Simulation summary

HSE06+D3 gives orthorhombic germanium disulfide a theoretical VBM–CBM gap of 3.56 eV. When GeS2 (amorphous) is measured, the optical gap is 3.15 eV.
HISS gives scheelite strontium tungstate in I4₁/a, tetragonal (structure from r2SCAN relaxation) a theoretical VBM–CBM gap of 6.86 eV.
evGW0 predicts that Rh2O3 in R-3c (on the r2SCAN structure) has a theoretical VBM–CBM gap of 1.76 eV. In experiments on it, the band gap is 1.4 eV (I).
HLE17 gives ferroelectric lithium tantalate (structure from r2SCAN relaxation) a theoretical VBM–CBM gap of 3.86 eV. As measured, it has a band gap of 4.7 eV.
G₀W₀@HSE06 gives rocksalt tin telluride in Fm-3m, cubic (structure from r2SCAN relaxation) a theoretical VBM–CBM gap of 0.33 eV. Measurements on it find a band gap of 0.18 eV (rock salt).
GLLB-SC predicts that Ba₂CuTeO₆ in C2/m, monoclinic (structure from r2SCAN relaxation) has a theoretical VBM–CBM gap of 1.77 eV.
G₀W₀@r2SCAN, plus r2SCAN's shift by spin-orbit coupling predicts that niobium pentaiodide in P-1, triclinic (lattice parameters and atomic positions from r2SCAN+rVV10) has a theoretical VBM–CBM gap of 1.25 eV. As measured, NbI5 (phase not stated) has a band gap of 1.0 eV.
PBE+D3 predicts that lithium zinc nitride in F-43m, cubic has a theoretical VBM–CBM gap of 0.74 eV. Experiment gives LiZnN (F-43m) a band gap of 1.98 eV (photoacoustic spectroscopy).
r2SCANh gives β-Ag2Te in P21/c a theoretical VBM–CBM gap of 0.17 eV. When it is measured, the band gap is 0.06 eV.
r2SCAN+D4 gives InVO4 in Cmcm a theoretical VBM–CBM gap of 3.60 eV.
HISS gives cesium antimony bromide in P-3m1, trigonal (lattice parameters and atomic positions from r2SCAN+rVV10) a theoretical VBM–CBM gap of 2.60 eV. In experiments on Cs3Sb2Br9 (P-3m1), the optical gap is 2.52 eV (powder, absorption edge).
DFT-HSE06 gives pyrite-type osmium ditelluride (structure from r2SCAN relaxation) a theoretical VBM–CBM gap of 0.48 eV.